1. Cd2 Mg2 O5 Zn1 (Cm, No. 8): DFT (PBEsol) mean atomic volume 13 Å3/atom
2. Cu1 Mo4 Nb5 (P4/mmm, No. 123): MACE-MPA-0 (machine-learned potential) mean atomic volume 17 Å3/atom
3. Cs2FeF6 (P-3m1): r2SCAN meta-GGA mean atomic volume 18 Å3/atom
4. Cr3 Os2 S8 W3 (P1, No. 1): HSE06 hybrid DFT mean atomic volume 15 Å3/atom
5. Mn1 Pt2 Se6 (C2/m, No. 12): r2SCAN+rVV10 mean atomic volume 22 Å3/atom
6. As4 In4 Mg3 Se4 Zn1 (R3m, No. 160): r2SCAN meta-GGA mean atomic volume 27 Å3/atom
7. Al3 Co2 Pd1 Zr3 (P6̄2m, No. 189): r2SCAN meta-GGA mean atomic volume 16 Å3/atom
8. Ag2 Se1 (Pnma, No. 62): DFT (PBEsol) mean atomic volume 19 Å3/atom [lab value: Ag2 Se1 (P212121): volume 19.80 Å³/atom (diffraction)]
9. P1 V3 (Pm3̄n, No. 223): SevenNet-0 (machine-learned potential) mean atomic volume 13 Å3/atom
10. B2 Hf3 (P4/mbm, No. 127): r2SCAN meta-GGA mean atomic volume 15 Å3/atom
11. Au2 Rh1 Zn3 (P4/mmm, No. 123): r2SCAN meta-GGA mean atomic volume 15 Å3/atom
12. LaInZnTe2Se (Pm): HSE06 hybrid DFT mean atomic volume 35 Å3/atom
13. In1 Mn2 Rh3 (P4/mmm, No. 123): DFT (PBEsol) mean atomic volume 14 Å3/atom
14. Ge2 Ni3 (Pmma, No. 51): DFT (PBEsol) mean atomic volume 12 Å3/atom
15. Co1 Ni1 Si2 (Pmc2₁, No. 26): r2SCAN meta-GGA mean atomic volume 12 Å3/atom
16. Ag2HgSnS3Te (Cm): SevenNet-l3i5+D3(BJ) (machine-learned potential) mean atomic volume 26 Å3/atom